Calculated properties

Task: estimate the PET-OMat-S (machine-learned potential) result for TiSnS2Se2 [C2/m] (remark: doubtful: it includes the strain energy of another functional's geometry).
Answer: formation energy from the elements -0.70 eV/atom

Q: What does r2SCAN meta-GGA give for the (110) GaP surface (3.8 Å film)?
A: The electron affinity (EA) is 3.66 eV.
Experiment gives it an electron affinity of 3.45 eV (single crystal, (110) face, cleaved surface, approximate preliminary value, photoemission).

Q: What does r2SCAN+D3(BJ) give for a 2D form of NbSnS4 [P2/m] (2 layers)?
A: The work function φ is 5.81 eV.

Q: What does PET-MAD-S 1.6 (machine-learned potential) give for WMoN [R3m]?
A: The formation energy from the elements is -0.32 eV/atom.

Q: What does MACE-MPA-0+D3(BJ) (machine-learned potential) give for InGaO3 [R-3]?
A: The atomic volume is 11.3 A^3/atom.
As measured, InGaO3 (P63/mmc) has a volume of 11.42 Å³/atom (diffraction).

Q: What does DFT (PBEsol) give for V2MnGaO6 [R3] (remark: doubtful: the cell and its end members may not have kept one structure)?
A: The formation energy referenced to the R32 phases of VMnO3 and VGaO3 is -5.863 meV atom⁻¹.

Q: What does DFT (PBEsol) give for a neutral vanadium-on-Al antisite in full-Heusler VFe2Al (32-atom cell, from the pure elements)?
A: The defect formation energy is 1.08 eV.

Task: estimate the PBE0@PBE result for a 2D form of 3R-MoS2 [R3m] (1 layer).
Answer: valence band maximum below the vacuum level 6.43 eV
Experiment gives MoS2 (2H monolayer, P63/mmc) an ionisation energy of 6.02 eV (monolayer, UPS).

Q: What does r2SCAN meta-GGA give for TiTaVSi6 [P2]?
A: The electronic density of states near the Fermi level (within about 0.4 eV) is 0.295 states/eV per atom.

Task: estimate the HSE06 hybrid DFT result for Mo3SSe4Te [Cm].
Answer: calculated widest band gap in the vicinity of the Fermi level 1.218 eV and calculated ε(lowest unoccupied) − ε(highest occupied) 1.218 eV

Task: estimate the DFT (PBEsol) result for CdHgTe2 [P-4m2].
Answer: atomic volume 34.3 A^3/atom

Task: estimate the MACE-MPA-0 (machine-learned potential) result for the (110) Fe4Ni3 surface [C2/m] (11.8 Å film).
Answer: surface energy per unit area 2.31 J/m²

Task: estimate the DFT (PBEsol) result for the Se_As defect (next to 6 Na and 3 Sr) in NaSrAs [P-62m] (1 in 9).
Answer: a-axis lattice constant 7.821 Å, unit-cell parameter c 4.551 Å, average distance from the impurity site to the 9 nearest atoms 3.090 Å and volume change per atom 1.032 %

Q: What does PBE+SOC give for the (110) ZnSe surface (12.2 Å film)?
A: The calculated E_g^dir is 1.580 eV.
In experiments on bulk ZnSe (F-43m), the band gap is 2.67 eV (300 K, direct).

Q: What does DFT (PBE) give for the neutral N_i defect in AlB2-type NbB2 (24-atom cell)?
A: The electronic density of states near the Fermi level (within about 0.4 eV) is 0.307 states/eV per atom.

Task: estimate the revTPSS result for P substituting for C (site 1 of 2) in Si5C4Ge [I-4m2] (25% P).
Answer: electronic density of states near the Fermi level (within about 0.4 eV) 0.110 states/eV per atom

Task: estimate the PBE+rVV10L result for Na2BiSbSe4 [Imma] (remark: doubtful: it includes the strain energy of another functional's geometry).
Answer: formation energy from the elements -0.69 eV/atom

Q: What does PET-MAD-S 1.6+D3(BJ) (machine-learned potential) give for SnF4 [I4/mmm]?
A: The formation energy from the elements is -2.65 eV/atom.
In the lab, it shows a formation enthalpy of -1188 kJ/mol (298.15 K).

Q: What does r2SCAN meta-GGA give for the (0001) surface of ilmenite-type ZnTiO3 [R-3] (13.8 Å film)?
A: The electron affinity (EA) is 3.05 eV.

Q: What does r2SCAN+D3(BJ) give for La2Al2I [P6_3/mmc]?
A: The electronic density of states near the Fermi level (within about 0.4 eV) is 0.417 states/eV per atom.

Task: estimate the r2SCAN meta-GGA result for CoNiAl2 [P4/mmm] (remark: doubtful).
Answer: isotropic shear modulus μ (Hill approximation) 108.5 GPa, modulus of elasticity (Hill average) 269.5 GPa, Poisson's ratio (Voigt–Reuss–Hill average) 0.242, longitudinal wave velocity of the polycrystalline aggregate 7.225 km s⁻¹, isotropic aggregate V_S 4.213 km s⁻¹ and Debye temperature derived from elastic moduli 613.6 K

Q: What does PET-OMAD-S (machine-learned potential) give for the neutral v_N defect (next to 6 Sc) in Sc2GaAlN4 [R3m] (32-atom cell, from the pure elements)?
A: The defect formation energy is 4.37 eV.

Q: What does PW91 give for InGaAsP [I2_12_12_1] (remark: doubtful: it includes the strain energy of another functional's geometry)?
A: The formation energy referenced to the P-4m2 phases of InGaAs2 and InGaP2 is 4.362 meV atom⁻¹.

Task: estimate the DFT (PBE) result for a 2D form of 1T-PtSe2 (2 layers).
Answer: valence band maximum below the vacuum level 4.71 eV

Q: What does DFT (PBEsol) give for TiHfGe2Si2 [F222]?
A: The atomic volume is 15.6 A^3/atom.

Q: What does DFT (PBEsol) give for HfTi2Ni3Sn3 [Imm2] (remark: doubtful)?
A: The electron effective mass is 0.69 mₑ.

Q: What does PBE+D3(BJ) give for a 2D form of MoSTe [P-3m1] (1 layer)?
A: The energy of cleavage is 0.58 J/m².

Q: What does DFT (PBEsol) give for GaAlSb2 [R3m]?
A: The a-axis lattice constant is 4.342 Å, the unit-cell parameter c is 21.28 Å, the mass per unit volume is 4.878 g/cm³, the average nearest-neighbor distance is 2.655 Å and the avg. distance from Sb to its 4 NNs is 2.659 Å.

Q: What does DFT (PBEsol) give for the neutral v_W defect in WReO6 [P4/mmm] (32-atom cell)?
A: The mean outward NN displacement Δr around the defect is 0.063 Å and the maximum displacement of a host atom from its unrelaxed position is 0.095 Å.

Task: estimate the DFT (PBE) result for the (110) NbNO surface [I4_1md] (7.0 Å film).
Answer: average nearest-neighbor distance 1.883 Å, slab thickness between the outermost nuclei 5.865 Å and shortest interatomic distance d_min 1.853 Å

Q: What does PBE+D3(BJ) give for NbW3S5Te3 [Cm]?
A: The calculated bandgap energy is 0.00 eV.

Q: What does HSEsol give for the (100) InGaP2 surface [Pmn2_1] (8.0 Å film)?
A: The calculated E_g^dir is 2.601 eV.
Measurements on bulk Ga0.5In0.5P (alloy, F-43m) find a band gap of 1.92 eV (298 K, totally disordered alloy, near 1:1 Ga:In).